Simulation summary

formula & symmetry & experiment & method & calculated minimum direct energy gap [eV] \\
\hline
triclinic NiCoMn$_{2}$Te$_{4}$ & P1, No. 1 & - & r2SCAN & 0.28 \\
PbO & Pmmn & PbO (P4/nmm): smallest direct gap = 2.84 eV (300 K, optical absorption) & HSE06 & 3.24 \\
hexagonal NaBaP & P6$_{3}$/mmc, No. 194 & - & HSE06 & 1.51 \\
hexagonal LiPbF$_{3}$ & P6$_{3}$mc, No. 186 & - & HSE06 & 6.29 \\